First-principles data

crystal; space group; case; functional; volume [Å³/atom]; experiment
La2Y2Lu2O9; P3m1; -; r²SCAN; 14.2; -
Ga5AlP6; Cm; +1% (001) biaxial strain; GFN1-xTB (tight binding); 22.6; -
Li2NiIn; F-43m; -; PW91; 15.0; -
TiO2(B); -; +1.6% (001) biaxial strain; GFN1-xTB (tight binding); 10.8; unstrained TiO2 (P42/mnm): volume = 10.38 Å³/atom (diffraction)
In3AlNSb3; Pmm2; -0.5% (001) biaxial strain; PBE; 28.7; -
10H-ZnS; P63mc; at 4.5 GPa; Stillinger-Weber (force field); 18.9; ZnS (10-layer polytype, P63mc) at ambient pressure: volume = 19.76 Å³/atom (diffraction)
A15 Cr3Si; -; at p = 16 GPa; PBE; 10.9; Cr3Si (Pm-3n) at ambient pressure: volume = 11.81 Å³/atom (diffraction)
HfTiO4; I-4m2; +3% uniaxial strain along [001]; MACE-MPA-0 (machine-learned potential); 13.2; -
Rb2Na3CrO4; Ibam; -; PBE+U; 19.1; -
α-Pt2Si; -; [001] axis strained uniaxially by +1.5%; CHGNet 0.3.0 (machine-learned potential); 15.8; unstrained Pt2Si (I4/mmm): volume = 15.49 Å³/atom (diffraction)
B2 AuZn; Pm-3m; -; r²SCAN; 15.7; volume = 15.48 Å³/atom (diffraction)
rock-salt ZrN; Fm-3m; -; LDA; 11.6; volume = 11.99 Å³/atom (diffraction)
ZrMoC2; R-3m; at p = 9 GPa; PET-MAD-S 1.6 (machine-learned potential); 11.2; -
delafossite CuScO2; R-3m; -; AM05; 12.7; volume = 12.75 Å³/atom (diffraction)
Zn4S2SeTe; P3m1; -; PBEsol; 22.1; -
TaMnRuAl; F-43m; -1.5% (001) biaxial strain; PBE; 14.0; -